Calculated properties

crystal & symmetry & case & method & remark & result & experiment \\
\hline
rhombohedral cadmium manganese selenide CdMnSe$_{2}$ & R$\bar{3}$m & - & DFT-PBEsol & - & magnetic moment per atom 0.00 μB per atom & - \\
hexagonal ordered VSe$_{0.5}$S$_{0.5}$ & P$\bar{6}$m2 & - & PET-OMat-S (machine-learned potential) & - & formation energy -0.67 eV per atom & - \\
monoclinic Ge$_{3}$SeTe$_{2}$ & C2/m & - & DFT-PBEsol & - & V/N 24.2 Å^3/atom & - \\
cubic manganese tin carbide Mn$_{3}$SnC & Pm$\bar{3}$m & -2.4% (111) biaxial strain & DFT-PBEsol & - & unit-cell parameter a 3.808 Å; ρ 8.902 g/cm^3; ⟨d$_{NN}$⟩ 2.053 Å; shortest Mn–X distance (X in the first shell) 1.904 Å; distance from manganese to the furthest atom in its first coordination sphere 1.904 Å; perpendicular strain ε$_{⊥}$ along the (111) normal 2.042 % & unstrained Mn3SnC (Pm-3m): a = 3.981 Å (295 K, X-ray powder diffraction) \\
monoclinic indium copper oxide In$_{3}$Cu$_{5}$O$_{4}$ & Cm & at a pressure of 4.5 GPa & DFT-PBE & doubtful & mean density of states in a window of roughly ±0.4 eV centred on E$_{F}$ 0.185 states/eV per atom & - \\
cubic NbCu$_{2}$ intermetallic & Fd$\bar{3}$m & - & DFT-PBEsol & - & ρ 9.139 g/cm^3; ⟨d$_{NN}$⟩ 2.557 Å; unit-cell parameter a 6.838 Å; mean Cu-site bond distance (CN = 6) 2.418 Å & - \\
hexagonal gallium monophosphide & - & uniaxial [11$\bar{2}$0] strain of +2.4%, laterally clamped & DFT-PBE & without LO-TO splitting & maximum zone-center phonon frequency (no LO-TO splitting) 347 cm^-1 & unstrained GaP (zinc blende, F-43m): highest zone-centre phonon = 367 cm⁻¹ (Raman spectroscopy) \\
dibismuth tritelluride & - & two-dimensional structure, uniaxially strained by +3% along a shortest lattice vector & HSE06@PBE & - & theoretical E$_{gap}$ 1.26 eV & - \\
orthorhombic barium calcium titanium oxide BaCa$_{2}$Ti$_{3}$O$_{9}$ & Cmmm & - & DFT-PBE & - & effective mass of electrons 0.58 m0 & - \\
rhombohedral ordered Si$_{3.5}$Ge$_{1.5}$C$_{2}$ & R3m & - & PET-MAD-S 1.6 (machine-learned potential) & - & bulk modulus K 125 GPa & - \\
orthorhombic zinc gallium sulfide & Aem2 & - & PBE+D4 & - & V/N 20.4 Å^3/atom & - \\
orthorhombic Sn$_{2}$SbVO$_{6}$ & Amm2 & in the Sn$_{2}$SbNbO$_{6}$ lattice & rev-vdW-DF2 & - & ⟨d$_{NN}$⟩ 1.980 Å; mean V-site bond distance (CN = 4) 1.840 Å & - \\
W2C & P-31m & -2.25% biaxial strain in the (0001) plane, other dimensions held & DFT-PBEsol & - & mean density of states in a window of roughly ±0.2 eV centred on E$_{F}$ 0.555 states/eV per atom; strain energy 32.73 meV per atom; ⟨σ$_{∥}$⟩ (tension positive) -19.78 GPa & - \\
MgCd2HgS4 & Cm & - & SevenNet-l3i5+D3(BJ) (machine-learned potential) & - & formation energy -0.76 eV per atom & - \\
Cr$_{2}$PbGeI$_{2}$ & - & two-dimensional structure, +1.5% in-plane biaxial strain & DFT-PBEsol & doubtful & mean density of states in a window of roughly ±0.2 eV centred on E$_{F}$ 0.417 states/eV per atom; spin polarisation of the electronic states near the Fermi level 65.49 % & - \\
orthorhombic lanthanum lutetium aluminum oxide La$_{2}$LuAl$_{3}$O$_{9}$ & Cmmm & at a pressure of 6 GPa & DFT (r2SCAN) & - & V/N 10.2 Å^3/atom & - \\